DFT results

CaMgS2(0 0 1) slab (Cmcm), slab thickness = 13.7 Å by HSE => calculated energy gap 4.11 eV
LaFe2AlO6(1 0 0) slab (Imm2), slab thickness = 5.6 Å by HSE03 => calculated energy gap 1.92 eV
TiPtAu, (001) slab, thickness ≈ 8 Å, indices referred to the ordered cell, Ag substituted for the outermost Au by HSE => calculated energy gap 0.00 eV
PtTe2 (platinum ditelluride) (P6_3mc) by rev-vdW-DF2 => calculated energy gap 0.00 eV [experiment: PtTe2 (1T monolayer, P-3m1): band gap 0.51 eV (monolayer, film, scanning tunneling spectroscopy)]
MnAu8Cu2(0 0 1) slab (C2/m), slab thickness = 12.1 Å by AM05 => calculated energy gap 0.00 eV
ordered SrPt4Sb2.5P3.5 (P1) by TPSS (remark: doubtful: the gap is so narrow that the bands may be crossed or inverted) => calculated energy gap 0.08 eV
Sc3Pd2Cu(10-10) slab (P-3m1), slab thickness = 4.0 Å by HSE => calculated energy gap 0.00 eV
Mg4Hf4Cu3AgIn4 (P-43m) by GGA-PBEsol => calculated energy gap 0.00 eV
Co2ZrGe2 (I4/mmm) by DFT-LDA => calculated energy gap 0.00 eV
Zr2PtGe2(1 0 0) slab (P4/mbm), slab thickness = 9.8 Å by r²SCAN => calculated energy gap 0.00 eV
Ti5Ni6Al (Immm), (001) surface, 6.0 Å film by GGA-PBEsol => calculated energy gap 0.00 eV
Mg2Al2S2Se3 (P-3m1), nanosheet, layer count 2 by HSE06+D3 => calculated energy gap 2.47 eV